First-principles data

monoclinic silver diphosphide [P2₁/c] / PET-MAD-S 1.6 (machine-learned potential) / volume 19.0 Å³/atom; vs experimental value: volume 18.76 Å³/atom (diffraction)
trigonal diruthenium trisilicide [P3̄m1] / HSEsol / density of states within about 0.2 eV of the Fermi level 0.426 states/eV per atom
monoclinic AgAlAuInS₂Se₂ [C2] / HSE06 / formation energy -0.60 eV/atom
triclinic O₄Pb₂Sn [P1], biaxial ε∥ = +3%, (001) plane / r²SCAN+rVV10 (remark: without LO-TO splitting) / highest zone-center phonon frequency 648 cm-1
tetragonal Al₂Cu₃Ta [P4/mmm] / optPBE-vdW / lowest optical phonon at the zone centre (negative if imaginary) 97.05 cm⁻¹
cubic PbSc₃ [Pm3̄m] / HSE06 / density of states within about 0.2 eV of the Fermi level 1.794 states/eV per atom / mean Fermi velocity 2.408 10⁵ m/s
orthorhombic Al₂GaInN₄ [Amm2], biaxial ε∥ = -0.5%, (001) plane / PBEsol / volume 11.8 Å³/atom
tetragonal Pd₄Sc₃Y [P4/mmm] / r²SCAN / density of states within about 0.2 eV of the Fermi level 0.609 states/eV per atom
TiMoPtCu [Pmmm] / PBEsol / density of states within about 0.2 eV of the Fermi level 0.756 states/eV per atom / mean Fermi velocity 3.870 10⁵ m/s / shear modulus (Hill average) 84.14 GPa / Young's modulus (Hill average) 223.8 GPa / Drude plasma energy (mean over directions) 5.540 eV / resistivity times mean free path, ρλ (mean over directions) 8.168 10⁻¹⁶ Ω m²
LaGa2Ge2 [I4/mmm] / HISS / density of states within about 0.2 eV of the Fermi level 0.268 states/eV per atom
Ca2C4N4SeS3 [P1] / HSE06 / mean distance from Se to its nearest neighbour 1.775 Å
orthorhombic CNTiW [Pmn2₁] / PET-OMAD-S (machine-learned potential) / bulk modulus 293 GPa
tetragonal Al₃Cu₄Mo [P4/mmm], constrained to the MoRu₄Al₃ lattice / PBEsol+SOC / net magnetic moment 0.06 μB/atom
ZrAg2 [I4/mmm] / HSE06 (remark: without LO-TO splitting) / highest zone-center phonon frequency 187 cm-1
orthorhombic Pd₃PtW₂ [Pmm2] / r²SCAN / formation energy -0.13 eV/atom
monoclinic Ca₂GeO₈SiSr₂ [C2] / HISS / transverse speed of sound in a polycrystal 3.214 km/s / elastic Debye temperature 441.1 K